DFT results

| crystal | symmetry | method | cell volume per atom [Å^3/atom] | experiment |
|---|---|---|---|---|
| Al<sub>3</sub>CoTaTi | Amm2 | PBEsol | 14.6 | - |
| wolframite-type MgWO4 | P2/c | PET-OMAD-S (machine-learned potential) | 11.0 | volume = 11.00 Å³/atom (diffraction) |
| AlInS<sub>3</sub> | P6<sub>3</sub>/mmc | LDA | 20.0 | - |
| Si<sub>4</sub>TiV | P2/c | PBE | 13.5 | - |